Calculations on PbY4Si3O13 [P63] with hybrid DFT (HSE06) yield a calculated minimum direct band gap of 6.13 eV and a calculated fundamental gap including spin–orbit effects of 5.32 eV. Calculations on BeTa2SiO8 [I-4m2] with hybrid DFT (HSE06) yield a calculated minimum direct band gap of 4.90 eV, a calculated fundamental gap including spin–orbit effects of 4.74 eV, a crystallographic density D_x of 7.46 g cm⁻³ and an energy above the convex hull of competing phases of 70 meV/atom. With hybrid DFT (HSE06), we obtain for NaAg3Ti2Se6 [P1] a calculated minimum direct band gap of 1.24 eV. With HSE06+D3, we obtain for MoTe2 (molybdenum ditelluride) [P63/mmc] a calculated minimum direct band gap of 1.64 eV, a crystallographic density D_x of 8.25 g cm⁻³ and an energy above the convex hull of competing phases of 29 meV/atom. Experiment gives it a smallest direct gap of 1.06 eV (spectroscopic ellipsometry) and a density of 7.7 g/cm³. With hybrid DFT (HSE06), we obtain for Cs2CuVTe3S [P-1] a calculated minimum direct band gap of 1.54 eV and a calculated fundamental gap including spin–orbit effects of 1.47 eV. Calculations on BeO (beryllium oxide) [P63mc] with DFT (r2SCAN) yield a calculated minimum direct band gap of 8.51 eV. In experiments on BeO (wurtzite, P63mc), the band gap is 10.5 eV (approximate value). Calculations on Ge2B2As4O13 [Pba2] with hybrid DFT (HSE06) yield a calculated minimum direct band gap of 5.66 eV, a calculated fundamental gap including spin–orbit effects of 5.66 eV, a crystallographic density D_x of 3.02 g cm⁻³ and an energy above the convex hull of competing phases of 22 meV/atom. Calculations on CdSnGeP2Cl2 [P3m1] with r2SCANh yield a calculated minimum direct band gap of 1.54 eV, a crystallographic density D_x of 3.98 g cm⁻³ and an energy above the convex hull of competing phases of 60 meV/atom.